First-principles data

Calculations on Zn5Se4S (I-4) with HSE yield a computed minimum direct energy gap of 2.50 eV, a calculated density of 4.99 g/cm³ and a formation energy with respect to competing phases of 5 meV/atom. Experimentally, ZnS0.2Se0.8 (P63mc) has a band gap of 2.84 eV (nanostructure, UV-vis absorption edge).
With HSE, we obtain for Zn3Al2SeS5 (R3) a computed minimum direct energy gap of 3.54 eV.
Calculations on orthorhombic La3NS3 (Pnma, No. 62) with HSE yield a computed minimum direct energy gap of 2.17 eV and a computed band gap including spin-orbit coupling of 2.17 eV.
Calculations on tetragonal cesium bifluoride with HSE yield a computed minimum direct energy gap of 8.62 eV.